Simulation summary

With LDA, we obtain for monoclinic As1 Cl2 F1 (space group Cm) (remark: doubtful: it relaxed to a cell whose proportions differ from the given one's by over 8%) a cell volume per atom of 22.2 Å³ per atom.

With r2SCAN, we obtain for WO3 (space group Pbcn) (-1% uniaxial strain along [100]) (remark: without LO-TO splitting) a highest-frequency Γ mode without LO–TO splitting of 1077 cm⁻¹.

With MACE-MPA-0 (machine-learned potential), we obtain for hexagonal Ni5 V1 (space group P-62m) an elastic stiffness constant C44 of 65.45 GPa, a Poisson's ratio (Hill) of 0.327, a speed of sound (longitudinal, polycrystalline) of 6.205 km/s, a transverse acoustic velocity v_T in polycrystalline form of 3.143 km/s and a Debye temperature Θ_D from the average sound velocity of 470.3 K.

Calculations on orthorhombic Ag1 I3 Na2 (space group Immm) with r2SCAN+D4 yield a computed band gap of 2.78 eV.

Calculations on monoclinic Cd1 O8 Sn3 Zn1 (space group Cm) with HISS yield an electron effective mass m* of 0.30 m_e.

Calculations on anti-NiAs-type NbN (+0.8% uniaxial strain along [0001]) with HSE06 yield a cell volume per atom of 10.5 Å³ per atom. Measurements on unstrained NbN (P63/mmc) find a volume of 10.55 Å³/atom (diffraction).

With r2SCAN, we obtain for Mn2AlB2 MAB phase (+2% uniaxial strain along [100], other dimensions held) a mean distance to the closest neighbouring atom of 2.011 angstrom, a shortest Mn–X distance (X in the first shell) of 2.133 angstrom and a longest Mn–X distance (X = first-shell neighbor) of 2.152 angstrom.

Calculations on IrPtSi2 (space group Pmc21) with r2SCAN yield a density of 12.58 g/cm3, a mean distance to the closest neighbouring atom of 2.402 angstrom, a lattice constant a of 3.545 angstrom, a unit-cell edge length b of 6.047 angstrom, a cell parameter along the c axis of 5.460 angstrom and an Ir-site bond length averaged over the 10 nearest neighbours of 2.636 angstrom.

Calculations on rock-salt NbC (space group Fm-3m) (+2% biaxial strain in the (110) plane) with r2SCAN (remark: doubtful) yield an E_strained − E_unstrained of 16.84 meV per atom.

With rVV10, we obtain for trigonal Hf2 S1 Se5 Zr1 (space group P3m1) (-1% uniaxial strain along [11-20]) a frequency of the lowest Γ-point optical mode (negative values denote imaginary frequencies) of 18.12 cm⁻¹.

With LDA, we obtain for tetragonal Br3 Cl1 F4 Rb2 Sc2 (space group I4mm) a computed band gap of 3.51 eV.

With MS2, we obtain for Cd2Sn2SSe3 (space group Pmm2) (on the lattice of Pb2Sn2SSe3) a computed minimum direct band gap of 0.727 eV.

Calculations on CsCl3 (space group R-3m) (on the lattice of CsBr3) with HSE06 yield a computed minimum direct band gap of 4.074 eV.

With MS-B86bl, we obtain for trigonal Al2 Ba1 O9 Sr2 Zr1 (space group P-3m1) a formation energy of -2.71 eV/atom.

Calculations on Ge3Si (space group Pmma) (+3% biaxial strain in the (010) plane) with rVV10 yield an E_strained − E_unstrained of 16.27 meV per atom and an average in-plane stress (σ_xx + σ_yy)/2 (tensile > 0) of 3.713 GPa.

Calculations on hexagonal N2 Se1 Sn1 V4 (space group P-6m2) with r2SCAN (remark: doubtful) yield a formation energy of -0.83 eV/atom.

Calculations on Li2O (space group Fm-3m) (+4.5% shear strain between [001] and [110]) with r2SCAN yield a frequency of the lowest Γ-point optical mode (negative values denote imaginary frequencies) of 421.0 cm⁻¹, a ⟨ε_∞⟩ of 2.738 and a mean long-wavelength refractive index of 1.655. In experiments on unstrained Li2O (Fm-3m), the electronic permittivity is 2.68 (infrared reflectivity) and the refractive index is 1.64 (at 590 nm).

With rMS-RPBEl, we obtain for hexagonal N1 Ti3 Zn1 (space group P6_3/mmc) a near-Fermi-level density of states (DOS, window half-width ≈ 0.2 eV) of 0.382 states/eV per atom.

Calculations on trigonal C1 N5 Nb5 Ti1 (space group P3m1) with PBEsol yield a formation energy of -1.20 eV/atom.

With HSE06, we obtain for rhombohedral Pd3 Pt1 Sr2 (space group R-3m) (-1.6% biaxial strain in the (10-10) plane) a computed band gap of 0.00 eV.

Calculations on hexagonal Ag4 Al2 Hf1 Ti1 (space group P-6m2) with r2SCAN yield a computed band gap of 0.00 eV.

With PBEsol, we obtain for tetragonal Ga3 La2 Sr1 (space group P4/mmm) an elastic stiffness constant C33 of 67.21 GPa, an elastic stiffness constant C44 of 35.19 GPa, a Poisson's ratio (Hill) of 0.269, a speed of sound (longitudinal, polycrystalline) of 3.696 km/s, a transverse acoustic velocity v_T in polycrystalline form of 2.077 km/s and a Debye temperature Θ_D from the average sound velocity of 231.1 K.

Calculations on cubic Ag1 Au1 Mg2 (space group Fm-3m) with PBEsol yield an intrinsic resistivity at 300 K of 4.6 μΩ·cm.

With PBEsol, we obtain for tetragonal Ga2 In1 N4 Y1 (space group I-4) (-3.6% biaxial strain in the (001) plane) a static relative permittivity of 12.2.